DFT results

Calculations on HfZr2S2Te4 (Cm) with SG4 yield a DOS near EF (about ±0.2 eV) of 0.234 states/eV per atom.
With rVV10, we obtain for C6H14N4O6 (P21/c) (+1.5% equibiaxial strain in (100)) (remark: doubtful) a harmonic mean of the directional hole effective masses of 5.542 mₑ.
With r2SCAN, we obtain for Nb2Cu (I4/mcm) (in the Nb2Pt lattice) a DOS near EF (about ±0.2 eV) of 1.168 states/eV per atom.
Calculations on C26H10N4Se4 (P-1) with HSE06+D3(BJ) (remark: doubtful: it includes the strain energy of another functional's geometry) yield an E_form of 0.25 eV per atom.
With r²SCAN+D3(BJ), we obtain for Ga6Al2Se5S3 (P3m1) (at 4 GPa) a volume per atom of 21.3 A^3/atom.
Calculations on Ga2Se2Te (I41md) (-1% equibiaxial strain in (100)) with HSE06 yield a c-axis lattice parameter of 10.77 Å, a calculated density of 4.879 g cm⁻³, a mean distance to the closest neighbouring atom of 2.449 Å, a shortest Ga–X distance (X in the first shell) of 2.420 Å, a maximum distance from Ga to its first-shell neighbors of 2.570 Å and a lattice strain Δd/d0 of the (100) planes of 0.434 %. As measured, unstrained Ga2Se2Te (I41md) has a = 7.261, c = 10.72 Å (diffraction).
Calculations on BiAsSb2S3Te3 (Pm) (in the ScBiSb2S3Te3 lattice) with HSE06+D3(BJ) yield a calculated lowest direct bandgap of 0.276 eV and a median energy of optical transitions of 2.503 eV.
Calculations on Sr5CaO6 (C2/m) (-2% equibiaxial strain in (010)) with HSE06 yield a calculated lowest direct bandgap of 4.861 eV, a strain energy per atom of 9.537 meV per atom and a mean in-plane stress σ∥ (positive = tensile) of -4.181 GPa.
Calculations on K3AsP2 (C2/c) ([100] axis strained by +1.6%, remaining dimensions unchanged) with PBEsol yield a mean distance to the closest neighbouring atom of 2.741 Å, a shortest K–X distance (X in the first shell) of 3.235 Å and a maximum distance from K to its first-shell neighbors of 3.669 Å.
With SevenNet-0 (machine-learned potential), we obtain for GdY3Lu4O12 (Pm) a lowest optical phonon frequency at Γ (imaginary shown as negative) of -76.29 cm^-1.
With PBEsol, we obtain for ScTi3Bi2P2 (P-3m1) (P3m1 configuration, 2% heteroatomic pairs) a Debye temperature from elastic wave velocities of 322.8 K.
Calculations on Cs4CuAuAs2 (C2/m) (in the Cs4CuAgAs2 lattice) with WC yield a calculated electronic band gap of 0.96 eV.